crystal & symmetry & observed & functional & result \\
\hline
Pd$_2$ZrIn & Fm$\bar{3}$m & a = 6.536 Å (L2_1 Heusler, polycrystal, powder XRD) & r2SCAN0 & lattice constant a 6.551 Å \\
AlB2-type HfB2 & P6/mmm & a = 3.142, c = 3.476 Å & optB86b-vdW & lattice constant a 3.138 Å; lattice constant c 3.483 Å \\